Calculated properties

With GGA-PBEsol, we obtain for rhombohedral K2ClBr (R-3m) (remark: without LO-TO splitting) a highest zone-center phonon of 150 cm⁻¹.

Calculations on a sheet of In2SeS (+2% uniaxial strain in its plane, at right angles to a shortest lattice vector) with GGA-PBEsol (remark: without LO-TO splitting) yield a highest zone-center phonon of 284 cm⁻¹.

Calculations on rhombohedral cadmium tin selenide CdSnSe2 (R-3m) (cell parameters taken from PbSnSe2) with PET-OMat-S (machine-learned potential) (remark: without LO-TO splitting) yield a highest zone-center phonon of 122 cm⁻¹.

Calculations on Zn2SnGeO6 (R3) with rigid-ion Morse (force field) (remark: without LO-TO splitting) yield a highest zone-center phonon of 842 cm⁻¹.

Calculations on NaTl-type LiZn with PBEsol+D3(BJ) (remark: without LO-TO splitting) yield a highest zone-center phonon of 449 cm⁻¹.

Calculations on a sheet of InGaSSe (-0.75% biaxial strain in its plane) with GGA-PBE (remark: without LO-TO splitting) yield a highest zone-center phonon of 309 cm⁻¹.

With vdW-DF-C09, we obtain for 1T-NbTe2 (P-3m1) (remark: without LO-TO splitting) a highest zone-center phonon of 263 cm⁻¹. When NbTe2 (monoclinic distorted 1T, C2/m) is measured, the highest zone-centre phonon is 254.1 cm⁻¹ (Raman spectroscopy).

With PET-OMat-S+D3(BJ) (machine-learned potential), we obtain for rhombohedral TaSbMo2O11 (R3m) (remark: without LO-TO splitting) a highest zone-center phonon of 1003 cm⁻¹.

Calculations on zinc-blende SnSi (ε_biax = -4.5% in the (111) plane, all other strains zero) with GGA-PBEsol (remark: without LO-TO splitting) yield a highest zone-center phonon of 376 cm⁻¹.

With LDA, we obtain for 4H-GeC (remark: without LO-TO splitting) a highest zone-center phonon of 794 cm⁻¹.

Calculations on ZrV5CN5 (P3m1) with PET-MAD-S 1.6 (machine-learned potential) (remark: without LO-TO splitting) yield a highest zone-center phonon of 759 cm⁻¹.

With rVV10, we obtain for orthorhombic tin molybdenum telluride SnMo3Te8 (Pmm2) (remark: without LO-TO splitting) a highest zone-center phonon of 260 cm⁻¹.